First-principles data

According to DFT-r2SCAN, Fe2P in I4/mcm has a magnetic moment of 1.39 μB/atom. In the lab, Fe2P (hexagonal Fe2P type, P-62m) shows a saturation moment per atom of 0.9567 μB (magnetisation). According to DFT-r2SCAN, NdInOSe2 in P4/nmm, #129 (at 3 GPa) has a magnetic moment of 0.60 μB/atom.